Calculated properties

[GGA-PBE] Fe₃Ge₂Mn₃ (P-6m2), -4.5% uniaxial strain along [0001]: magnetization M = 1.33 μ_B/atom
[GGA-PBE] Fe₃NPd (Pm-3m), -2.4% biaxial strain in the (001) plane: magnetization M = 1.60 μ_B/atom
[WC] NbO₈V₂W (Cmm2): magnetization M = 0.22 μ_B/atom
[optB88-vdW] FeGaO₃ (R32), +2.4% biaxial strain in the (11-20) plane (remark: not the ground state): magnetization M = 1.00 μ_B/atom; vs experiment: unstrained FeGaO3 (orthorhombic Pc2_1n, Pna21): saturation moment per atom 0.09 μB (ceramic, 5 K, vibrating sample magnetometry)
[SCAN] CoCuNi (P3m1): magnetization M = 0.82 μ_B/atom
[PBE+U] Ca₇NiO₁₂Pt₂ (R32): magnetization M = 0.09 μ_B/atom
[GGA-PBEsol] CoFe₃Ni₇Pd (Pmm2), +0.75% biaxial strain in the (001) plane: magnetization M = 1.25 μ_B/atom
[WC] bcc iron: magnetization M = 2.06 μ_B/atom; vs experiment: saturation moment per atom 2.22 μB (ground state)
[GGA-PBE] Co₈NiTaW₂ (Pmm2): magnetization M = 0.20 μ_B/atom
[GGA-PBEsol] Mn₂SeTe (C222), -2% uniaxial strain along [001]: magnetization M = 0.00 μ_B/atom
[GGA-PBE] C15 Co₂Hf (Fd-3m), +3% uniaxial strain along [001]: magnetization M = 0.45 μ_B/atom
[HSE] H₆LiSrTi (F-43m): magnetization M = 0.11 μ_B/atom